Computed values

- Mg7SCl12 (R-3): r²SCAN calculated band gap 5.69 eV
- LaRuAl4Ge2 (P4/mmm): r²SCAN bulk modulus 98 GPa
- wadeite-type K2SnSi3O9: r²SCAN bulk modulus 79 GPa
- Mn2PtSe6 (C2/m): r²SCAN+rVV10 elastic constant (C44) 26.1 GPa, elastic constant (C55) 29.2 GPa, elastic constant (C66) 23.5 GPa, elastic constant (C15) 16.1 GPa, elastic constant (C25) 7.7 GPa, elastic constant (C35) 23.0 GPa
- CaFe(NO)(CN)5·4H2O (P-1): HSE06 calculated band gap 4.12 eV
- C32H34N4O6 (P-1): r²SCAN+rVV10 electron effective mass 2.00 electron masses
- Ba2Pd7 (R-3m): r²SCAN (remark: metallic, and in good metals electrons carry most of the heat) bulk over shear modulus 2.91, longitudinal sound speed 3.91 km/s, transverse sound speed 1.90 km/s, mean sound speed 2.13 km/s, Debye temperature 233 K, minimum lattice thermal conductivity 0.58 W/(m K)
- Ca3Rh2Pt2Ge4 (Immm): r²SCAN field gradient Vzz (Rh) 4.17 ×10²¹ V/m², field gradient's asymmetry (Rh) 0.02
- LaCo3Sn2 (P63/mmc): r²SCAN nearest neighbours (Co–Sn) 2.53 Å, nearest neighbours (Co–Co) 2.55 Å, nearest neighbours (La–Sn) 3.23 Å
- Bi5Al3Cl12 (R-3c): r²SCAN+rVV10 bulk modulus 20 GPa
- Pa3Ru2RhGa3 (P-62m): r²SCAN reflectance (450 nm) 52 %, reflectance (550 nm) 51 %, reflectance (633 nm) 53 %, reflectance (650 nm) 54 %
- BaTi2O5 (C2): GW (G0W0 from r²SCAN) calculated least direct gap 4.63 eV, quasiparticle weight at valence top 0.74, quasiparticle weight at conduction bottom 0.76, calculated band gap with spin-orbit coupling 4.07 eV, calculated least direct gap with spin-orbit coupling 4.63 eV; vs measured: optical gap = 3.4 eV (roughly, at an unstated temperature, from the optical absorption edge, on a single crystal)